We ran DFT-PBEsol on a two-dimensional (2D) nanosheet of SnS2 (in-plane strain: -2.4%, biaxial) and found that its calculated minimum direct band gap is 1.812 eV.
When ZrPtS3Se (space group Pm, #6) is calculated with DFT (LDA), the hole effective mass m_h* harmonically averaged over directions is 0.934 mₑ.
When InSbTe3 (space group Cm, #8) is calculated with rev-vdW-DF2, the volume per atom is 32.3 Å3/atom.
We ran r2SCAN+D3(BJ) on paraguanajuatite (Bi2Se3) (+0.5% [11-20] uniaxial strain) and found that its volume per atom is 29.1 Å3/atom. In the lab, unstrained Bi2Se3 (R-3m) shows a volume of 28.38 Å³/atom (diffraction).
When Cd2LaNi (space group Cmcm) (+0.75% uniaxial strain along [010]) is calculated with DFT-PBEsol, the DOS near E_F (about ±0.2 eV) is 0.485 states/eV per atom, the E_strained − E_unstrained is 0.294 meV/atom and the uniaxial normal stress (compression negative) is 0.739 GPa.
When Ti4Ir3 (space group R-3, #148) is calculated with optPBE-vdW, the DOS near E_F (about ±0.4 eV) is 1.018 states/eV per atom.
When Ba4TiRuO8 (space group Cmmm) (-1.5% uniaxial strain along [010]) is calculated with MACE-MPA-0 (machine-learned potential), the E_strained − E_unstrained is 1.536 meV/atom and the uniaxial normal stress (compression negative) is -2.092 GPa.
When double perovskite K2LiAlH6 is calculated with SevenNet-l3i5 (machine-learned potential), the volume per atom is 12.0 Å3/atom.
When TiRuCu (space group I4mm, #107) is calculated with DFT-PBEsol, the bulk modulus B_0 is 194 GPa.
We ran DFT (r2SCAN) on Hf2TiVO8 (space group Pmm2) (+0.8% uniaxial strain along [010]) and found that its DOS near E_F (about ±0.4 eV) is 0.130 states/eV per atom, its spin polarization near the Fermi level is 99.23 %, its largest atomic spin magnetic moment is 1.033 μ_B, its E_strained − E_unstrained is 0.651 meV/atom and its uniaxial normal stress (compression negative) is 2.248 GPa.
When Na2NiO2 (space group Immm) (-0.5% biaxial strain in the (100) plane) is calculated with mBJ (remark: doubtful), the hole effective mass m_h* harmonically averaged over directions is 4.275 mₑ.
When Cd6S2Se3Te (space group Cm, #8) (+1.6% (001) biaxial strain) is calculated with MACE-MPA-0 (machine-learned potential), the E_strained − E_unstrained is 2.437 meV/atom and the average in-plane stress (tensile positive) is 0.809 GPa.
We ran DFT (LDA) on PdTe (space group Fm-3m, #225) (remark: doubtful: it includes the strain energy of another functional's geometry) and found that its relative total energy (P63/mmc phase taken as zero) is 94.89 meV/atom.
When Be2ZnSe2Te (space group I-4m2, #119) is calculated with DFT-PBEsol, the bulk modulus B_0 is 68 GPa.
We ran PET-OMat-S (machine-learned potential) on ZrCo6P4 (space group P-6m2, #187) (+1.2% (10-10) biaxial strain) and found that its volume per atom is 11.7 Å3/atom.
We ran DFT (LDA) on Ga2SeSTe (space group Cc, #9) (applied [010]–[001] shear of +4.5%) and found that its median photon energy of the optical transitions is 4.599 eV.
We ran EAM (force field) on MoWCo4Ni2 (space group Cmmm, #65) (+1.2% (010) biaxial strain) (remark: doubtful: it relaxed to a cell whose proportions differ from the given one's by over 8%) and found that its volume per atom is 12.2 Å3/atom.
When C11b Cr2Al (space group I4/mmm, #139) (under an applied pressure of 6 GPa) is calculated with DFT-PBEsol, the volume per atom is 11.9 Å3/atom.
When Ca2Ni4AgSb3 (space group P-4m2, #115) is calculated with DFT (r2SCAN), the lattice parameter a is 4.335 Å, the unit-cell parameter c is 10.14 Å, the ρ is 6.865 g/cc and the mean nearest-neighbour (NN) spacing is 2.649 Å.
We ran hybrid DFT (HSE06) on Ag2SiS3 (space group P21/c, #14) (+1% [010] uniaxial strain) and found that its calculated minimum direct band gap is 2.736 eV.
When Mg4Te2I3Br (space group Cm, #8) is calculated with r2SCAN+D3(BJ), the avg. NN distance at the Te site (6 neighbors) is 2.944 Å.
We ran revTPSS on KLiSn4Cl10 (space group I422, #97) (under an applied pressure of 4.5 GPa) and found that its hole effective mass m_h* harmonically averaged over directions is 0.955 mₑ.
We ran PBEsol+DMFT on Co5Ni3Cu2 (space group Amm2) and found that its calculated energy gap is 0.00 eV.
When Ag2ZnCl4 (space group Fmm2, #42) is calculated with DFT-PBEsol, the ρ is 3.811 g/cc and the mean nearest-neighbour (NN) spacing is 2.345 Å.
When NpIr2Si2 (space group P4/nmm, #129) (under uniaxial strain of +2.25% in the [001] direction, other dimensions fixed) is calculated with DFT (r2SCAN) (remark: not the ground state), the magnetic moment per atom is 0.74 Bohr magnetons per atom.
We ran DFT-PBEsol on MgCd2Sn2Te5 (space group R-3m, #166) and found that its elastic stiffness coefficient c33 is 74.78 GPa, its elastic stiffness coefficient c44 is 28.38 GPa, its Poisson's ratio (Hill) is 0.301, its longitudinal sound velocity v_l (polycrystalline) is 3.534 km/s, its v_t (polycrystal) is 1.885 km/s and its elastic-constant Debye temperature T_D is 205.5 K.
When HfNbTe4 (space group P-3m1) is calculated with r2SCAN+rVV10, the ρ is 7.518 g/cc, the mean nearest-neighbour (NN) spacing is 2.840 Å, the lattice parameter a is 3.829 Å, the unit-cell parameter c is 27.20 Å and the avg. NN distance at the Te site (3 neighbors) is 2.840 Å.
We ran GW (G0W0@PBEsol) on RbLaS2 (space group R-3m, #166) (constrained to the RbLaSe2 lattice) and found that its calculated energy gap is 3.90 eV. In experiments on RbLaS2 (R-3m), the band gap is 3.84 eV (doped, band edge in photoluminescence excitation).
We ran GFN1-xTB (tight binding) on SnPb3Se2Te2 (space group Cmmm, #65) and found that its volume per atom is 27.0 Å3/atom.
When anatase TiO2 (space group I41/amd) (-1.5% uniaxial strain along [100]) is calculated with revM06, the absorption edge at α = 10 μm⁻¹ is 6.230 eV, the reflectivity at 589 nm is 12.74 %, the real refractive index (589 nm) is 2.110, the optical constant k at λ = 589 nm is 0.000, the real refractive index (193 nm) is 2.948 and the optical constant k at λ = 193 nm is 0.281. In the lab, unstrained TiO2 (anatase, I41/amd) shows a refractive index of 2.6 (at 589 nm, single value).
We ran MACE-MPA-0 (machine-learned potential) on Mg5NiIn (space group P4/mmm, #123) and found that its arithmetic mean of the Voigt and Reuss shear moduli is 22.53 GPa, its E_Hill is 57.53 GPa, its elastic stiffness coefficient c11 is 69.87 GPa, its elastic stiffness coefficient c12 is 31.21 GPa, its elastic stiffness coefficient c13 is 32.49 GPa and its elastic stiffness coefficient c33 is 56.30 GPa.
When lithium niobite (LiNbO2) (-3% [1-100] uniaxial strain) is calculated with hybrid DFT (HSE06), the CBM effective mass is 1.31 mₑ.